Calculated properties

Crystal & Symmetry & System & Method & Remark & Calculated energy gap [eV] & experimental value \\
\hline
hexagonal Sn$_3$N$_4$ & P6$_3$/m & at 20 GPa, initial structure P63 & r2SCANh & - & 2.6 & Sn3N4 (γ, spinel, Fd-3m) at ambient pressure: band gap = 1.6 eV (direct, approximate) \\
orthorhombic Ta$_3$VO$_8$ & Cmmm & - & DFT-PBE & - & 0.0 & - \\
rhombohedral Nb$_5$C$_2$N$_3$ & R$\bar{3}$m & pressure: 2 GPa & DFT-PBEsol & - & 0.0 & - \\
In4GaAsSb4 & R-3m & at 2 GPa & DFT-PBEsol & - & 0.0 & - \\
SnPbSSe & R3m & - & B3PW91 & doubtful: the step to a band edge, which was taken from another method's bands, may not hold here & 0.2 & - \\
SnGe5N8 & R-3m & -1% uniaxial strain along [1-100] & HSE06@PBE & - & 2.2 & - \\
Cs2ZnS2 & Ibam & - & DFT (LDA) & - & 2.7 & - \\
monoclinic Ti$_3$CN$_2$ & C2/m & Immm site ordering & DFT (r2SCAN) & - & 0.0 & - \\
spinel ZnIn2O4 & Fd-3m & - & DFT-PBEsol & - & 1.3 & - \\
orthorhombic CdMgZn$_2$Se$_2$Te$_2$ & Cmm2 & - & revPBE+D3(BJ) & - & 1.1 & - \\
tetragonal KLaTi$_2$O$_6$ & I$\bar{4}$2m & under biaxial strain of +1.5% in the (001) plane & PBE+rVV10L & - & 1.9 & - \\
orthorhombic NaBF$_4$ & - & - & hybrid DFT (HSE06) & - & 10.3 & - \\
RuFe3Si4 & R3 & +1% biaxial strain in the (0001) plane, other dimensions held & GW (G₀W₀@PBE) & doubtful: the step to a band edge, which was taken from another method's bands, may not hold here & 0.2 & - \\
Ga$_3$TeS$_2$ & - & two-dimensional crystal, in-plane uniaxial ε = +1.5%, ⊥ shortest lattice translation & DFT-PBE & - & 1.6 & - \\
orthorhombic CdZnSeTe & Pmm2 & - & rSCAN & - & 1.1 & - \\
HfTi3O8 & C222 & +1.5% uniaxial strain along [100] & SCAN & - & 2.6 & - \\
NaSr3BiO6 & R-3c & +2.4% uniaxial strain along [1-100] & DFT (r2SCAN) & - & 2.2 & - \\
InGa7P8 & P3m1 & +1% biaxial strain in the (0001) plane & HSE06@PBE & - & 1.6 & - \\
ScBa2NbO6 & P4/mmm & - & B3LYP+D3(BJ)-ATM & - & 2.1 & - \\
galena (PbS) & Fm-3m & at 2 GPa & GW (G₀W₀@PBE) & - & 0.6 & PbS (cubic, Fm-3m) at ambient pressure: band gap = 0.41 eV (298 K) \\
trigonal In$_3$AlGa$_2$P$_3$As$_3$ & P31c & - & DFT (r2SCAN) & - & 0.6 & - \\
orthorhombic Ag$_2$Se & Cmcm & relaxed from Pnma & WC & - & 0.3 & Ag2Se (β, orthorhombic, P212121): band gap = 0.15 eV (bulk) \\
trigonal ZrMoN$_2$ & P$\bar{3}$m1 & P$\bar{3}$m1 ordering, 8% unlike pairs & DFT (r2SCAN) & - & 0.0 & - \\
trigonal Sn$_3$SSe$_5$ & P3m1 & - & DFT (LDA) & - & 0.4 & Sn3SSe5 (alloy, P-3m1): optical gap = 1.41 eV (300 K, piezoreflectance) \\
cubic ordered Ge$_{2.5}$Si$_{0.5}$N$_4$ & F$\bar{4}$3m & ε_[001] = +0.5%, uniaxial & HSE06@PBE & - & 3.0 & - \\
Zr2N & P42/mnm & -4.5% biaxial strain in the (001) plane & PW91 & - & 0.0 & - \\
cubic ZnIn$_2$S$_4$ & Fd$\bar{3}$m & ε_[111] = +1.6%, uniaxial & DFT-PBE & - & 1.5 & unstrained ZnIn2S4 (spinel, Fd-3m): band gap = 2.4 eV (80 K, photoluminescence and resonant Raman) \\
cubic BaTiO3 & Pm-3m & +1.5% uniaxial strain along [111] & GW (G₀W₀@PBE) & - & 3.0 & unstrained BaTiO3 (Pm-3m): band gap = 3.41 eV (thermal gap from high-temperature equilibrium conductivity (above 600 C), conductivity minimum vs PO2) \\
trigonal HfZrSnS$_6$ & P3m1 & under biaxial strain of +1% in the (0001) plane & HSE06@PBE & - & 1.8 & - \\
K2Te3 & Pnma & +1.5% biaxial strain in the (001) plane & hybrid DFT (HSE06) & doubtful: the k-points may have missed a band edge, or a crossing of bands & 1.4 & - \\
PtTe & - & two-dimensional crystal & DFT (LDA) & - & 0.0 & - \\
rock-salt BaSe & Fm-3m & - & GW (G₀W₀@PBE) & - & 3.2 & band gap = 3.6 eV \\